PET-OMAD-S (machine-learned potential) run on LaYSc2Au4In4 [C2/m] finished: mean atomic volume = 21.8 A^3/atom
SCAN+rVV10 run on Hg3PClI2 [Pm] finished: mean atomic volume = 31.1 A^3/atom
PET-OMat-S (machine-learned potential) run on MgO (magnesium oxide), +0.75% uniaxial strain parallel to [111] finished: mean atomic volume = 9.7 A^3/atom; vs measured: unstrained MgO (Fm-3m): volume 9.35 Å³/atom (300 K, diffraction)
PET-OMat-S (machine-learned potential) run on ZrIr2Zn [P4/mmm], (110)-plane biaxial strain: +0.75% finished: mean atomic volume = 16.0 A^3/atom
r²SCAN run on CuPb2As3 [Cc], +1.5% biaxial strain in the (010) plane finished: mean atomic volume = 28.0 A^3/atom
r²SCAN run on Sc4C3 [I-43d] finished: mean atomic volume = 13.3 A^3/atom
PET-OMAD-S (machine-learned potential) run on Mg2Zn2S3Te [P3m1] finished: mean atomic volume = 23.0 A^3/atom
PBEsol+U run on LuCo2Ge2 [I4/mmm] finished: mean atomic volume = 14.9 A^3/atom
r²SCAN+rVV10 run on VMoSe3Te [P3m1] finished: mean atomic volume = 21.8 A^3/atom
PBEsol run on Sc5Y3N8 [P4mm] finished: mean atomic volume = 12.4 A^3/atom
vdW-DF3-opt2 run on InGa3As4 [Pmm2], -1% biaxial strain in the (010) plane finished: mean atomic volume = 23.9 A^3/atom
r²SCAN+D3(BJ) run on H2GaCl5 [P1] finished: mean atomic volume = 23.1 A^3/atom
r²SCAN+rVV10 run on WRu2Ni [P4/mmm], +2% uniaxial strain parallel to [001] finished: mean atomic volume = 13.3 A^3/atom
r²SCAN run on ZnPInS4 [Imma] finished: mean atomic volume = 20.2 A^3/atom
SCAN run on Cs2ZnSn [Cmcm] finished: mean atomic volume = 43.7 A^3/atom
PBEsol run on BeCd4Se5 [I-4] finished: mean atomic volume = 25.3 A^3/atom